{"compound": "Sc4TcTl3", "space_group": "P4/mmm", "method": "DFT (r2SCAN)", "average partial charge on scandium by Bader partitioning [e]": 1.40, "average partial charge on technetium by Bader partitioning [e]": -1.73, "average partial charge on thallium by Bader partitioning [e]": -1.29}
{"compound": "C₂₄H₃₀Ho₂O₁₈P₆", "space_group": "P1̄, no. 2", "method": "r²SCAN+rVV10", "elastic stiffness C45 [GPa]": 4.8, "elastic stiffness C46 [GPa]": -0.9, "elastic stiffness C56 [GPa]": 1.5}
{"compound": "Cu₂MgSc₃", "space_group": "P4/mmm, no. 123", "method": "DFT (r2SCAN)", "average partial charge on scandium by Bader partitioning [e]": 1.33, "average partial charge on magnesium by Bader partitioning [e]": -0.14, "average partial charge on copper by Bader partitioning [e]": -1.92}
{"compound": "Ru₃Ce₂Ge₅", "space_group": "Ibam, no. 72", "method": "DFT (r2SCAN)", "4s orbital population per Ge atom (occupied states)": 1.3, "Ge 4s-band center vs. E_F (occupied states) [eV]": -9.01, "4p orbital population per Ge atom (occupied states)": 2.6, "Ge 4p-band center vs. E_F (occupied states) [eV]": -3.46}
{"compound": "Al₂IrCa", "space_group": "Pnma, no. 62", "method": "DFT (r2SCAN)", "L* (CIELAB colour)": 75, "a* value": 1, "b* value": 4, "chroma C*": 4}
{"compound": "ZnAg₂F₅", "space_group": "Cmcm, no. 63", "method": "DFT (r2SCAN)", "shortest Zn–F distance [Å]": 1.93, "shortest Ag–F distance [Å]": 2.20}
{"compound": "Fe₂Sr₂Ge₂C", "space_group": "C2/m, no. 12", "method": "DFT (r2SCAN)", "Drude plasma frequency [eV]": 1.99, "root-mean-square Fermi velocity [×10⁵ m/s]": 2.37, "ρλ [×10⁻¹⁶ Ω m²]": 32.8, "smallest principal plasma frequency [eV]": 1.41, "maximum plasma frequency [eV]": 2.64, "resistivity–mean free path product along the best axis [×10⁻¹⁶ Ω m²]": 19.7}
{"compound": "Y₃La", "space_group": "P6̄m2, no. 187", "method": "DFT (r2SCAN)", "smallest yttrium–yttrium separation d_min [Å]": 3.57, "smallest lanthanum–lanthanum separation d_min [Å]": 3.69}
{"compound": "In₄AsP₃", "space_group": "P4̄3m, no. 215", "method": "r²SCAN+rVV10 shifted to the HSE06 gap", "absorption coefficient at 589 nm from direct transitions [per μm]": 6.0, "maximum theoretical PV efficiency for a 0.5-micrometer-thick absorber (direct absorption only) [%]": 30.9}
{"compound": "C₇H₃N₂O₆Rb", "space_group": "C2/c, no. 15", "method": "r²SCAN+rVV10", "volume [Å³/atom]": 12.0, "measured": "volume = 12.74 Å³/atom (293 K, diffraction)"}
{"compound": "SnCaF₆", "space_group": "R3̄, no. 148", "method": "DFT (r2SCAN)", "m*_DOS (electrons) [m_e]": 0.75, "effective density of states at the conduction band edge at 300 K [cm⁻³]": 1.6e+19, "splitting between the lowest and second-lowest conduction bands [eV]": 3.97, "hole eff. mass [m_e]": 16, "hole DOS mass m_dh [m_e]": 27, "effective density of states in the valence band at 300 K [cm⁻³]": 3.5e+21}
{"compound": "Mn₂VAs₄", "space_group": "C2/m, no. 12", "method": "hybrid DFT (HSE06)", "calculated VBM–CBM gap [eV]": 0.00}